Simulation summary

| crystal | space group | system | measured | theory | result |
|---|---|---|---|---|---|
| monoclinic Ag-Ir-Cu compound AgIr2Cu21 | P2/m, monoclinic | - | - | r²SCAN | lattice parameter a 4.406 Å; b-axis length 10.34 Å; unit-cell parameter c 6.325 Å; D_calc 10.54 g cm⁻³; mean distance to the closest neighbouring atom 2.516 Å; lattice angle β of the conventional cell 92.48 degrees |
| rhombohedral tin silicide (Sn4Si3) | R3m, rhombohedral | biaxial ε_∥ = -1%, (0001) plane | - | r²SCAN | lattice parameter a 4.257 Å; unit-cell parameter c 74.61 Å; D_calc 4.758 g cm⁻³; mean distance to the closest neighbouring atom 2.591 Å; smallest first-neighbour distance of tin 2.597 Å; maximum distance from Sn to its first-shell neighbors 2.825 Å |
| orthorhombic cesium telluride (Cs2Te3) | Cmc21, orthorhombic | +2% [100] uniaxial strain | - | r²SCAN | lattice parameter a 8.883 Å; b-axis length 12.24 Å; unit-cell parameter c 8.728 Å; D_calc 4.538 g cm⁻³; mean distance to the closest neighbouring atom 3.221 Å; smallest first-neighbour distance of cesium 3.833 Å |
| Ti3AlC2 MAX phase | - | biaxial ε_∥ = -2%, (11-20) plane | unstrained Ti3AlC2 (312 MAX phase, P63/mmc): a = 3.075 Å, density 4.2 g/cm³ | r²SCAN | lattice parameter a 3.030 Å; unit-cell parameter c 18.26 Å; D_calc 4.389 g cm⁻³; mean distance to the closest neighbouring atom 2.195 Å; smallest first-neighbour distance of carbon 2.045 Å; maximum distance from C to its first-shell neighbors 2.187 Å |
| tetragonal Sr-Mn-Bi compound SrMnBi2 | I-4m2, tetragonal | at p = 1.5 GPa | - | PBEsol | lattice parameter a 4.471 Å; unit-cell parameter c 21.86 Å; D_calc 8.523 g cm⁻³; mean distance to the closest neighbouring atom 3.019 Å; smallest first-neighbour distance of manganese 2.763 Å; maximum distance from Mn to its first-shell neighbors 2.763 Å |
| W2C | P-31m | +2% biaxial strain in the (11-20) plane | unstrained W2C (phase not stated): density 17.3 g/cm³; unstrained W2C (ε-Fe2N type, P-31m): a = 5.184, c = 4.721 Å (powder, quenched from 2370-2670 K, neutron diffraction) | r²SCAN | lattice parameter a 5.293 Å; unit-cell parameter c 4.843 Å; D_calc 16.41 g cm⁻³; mean distance to the closest neighbouring atom 2.107 Å; smallest first-neighbour distance of carbon 2.094 Å; maximum distance from C to its first-shell neighbors 2.148 Å |
| orthorhombic CH2ClI | Pna21, orthorhombic | - | a = 7.967, b = 4.87, c = 21.351 Å (180 K, diffraction, on the paper's own axes) | r²SCAN+D3(BJ) | lattice parameter a 8.005 Å; b-axis length 4.654 Å; unit-cell parameter c 21.27 Å; D_calc 2.956 g cm⁻³; mean distance to the closest neighbouring atom 1.435 Å; smallest first-neighbour distance of chlorine 1.767 Å |
| ilmenite CdSnO3 | R-3, rhombohedral | at p = 6 GPa | CdSnO3 (ilmenite, R-3) at ambient pressure: a = 5.453, c = 14.96 Å (298 K); CdSnO3 (perovskite type, Pnma) at ambient pressure: density 7.615 g/cm³ (X-ray cell volume) | r²SCAN | lattice parameter a 5.448 Å; unit-cell parameter c 14.73 Å; D_calc 7.343 g cm⁻³; mean distance to the closest neighbouring atom 2.071 Å; average of the 6 shortest interatomic distances from the Sn site 2.070 Å |